Calculated properties

compound	space group	measured	theory	remark	highest phonon wavenumber at q = 0 (without LO–TO splitting) [cm⁻¹]
beta-quartz GeO2	P6222	GeO2 (rutile-type, P42/mnm): highest zone-centre phonon = 873 cm⁻¹ (300 K, micro-Raman spectroscopy)	DFT (PBE)	without LO-TO splitting	974